Simulation summary

GGA-PBEsol run on In2GaAlO6 (No. 187), -2% biaxial strain in the (11-20) plane finished: low-frequency dielectric constant = 11.1
LDA run on ilmenite CdSnO3 (R-3), +1.5% uniaxial strain along [0001] finished: mean transverse strain ε_trans = -0.370 %
RPBE run on Rb (Im-3m), +3% uniaxial strain along [001] finished: atomic volume = 100.3 Å3/atom; vs measured: unstrained Rb (Im-3m): volume = 88.14 Å³/atom (77 K, diffraction)
GGA-PBEsol run on Ge2Si (No. 139) finished: atomic volume = 17.4 Å3/atom
SevenNet-l3i5 (machine-learned potential) run on HfNb2 (Fd-3m) finished: speed of sound (longitudinal, polycrystalline) = 3.796 km/s, transverse sound velocity vt of the polycrystalline aggregate = 0.723 km/s, Debye temperature (elastic) = 90.87 K
revPBE run on NaTiNI (R3m) finished: heat of formation = -0.84 eV/atom
PET-MAD-S 1.6 (machine-learned potential) run on Be (beryllium) (No. 194) (remark: without LO-TO splitting) finished: highest phonon wavenumber at q = 0 (without LO–TO splitting) = 659 cm^-1
GGA-PBE run on Ti4TeSe3 (No. 187) finished: bulk modulus = 106 GPa
GGA-PBE run on Zn5S4Se (No. 160) finished: atomic volume = 20.8 Å3/atom
LDA run on YSc2In2N5 (No. 44), -2% biaxial strain in the (001) plane finished: electron band mass = 0.26 m0
r²SCAN run on Pd2RuPtSi8 (No. 25), on the lattice of Co2RuPtSi8 finished: DOS near EF (about ±0.4 eV) = 0.164 states/eV per atom
r²SCAN run on KTe2O6 (No. 227) finished: atomic volume = 15.5 Å3/atom; vs measured: KTe2O6 (C2/m): volume = 14.34 Å³/atom (diffraction)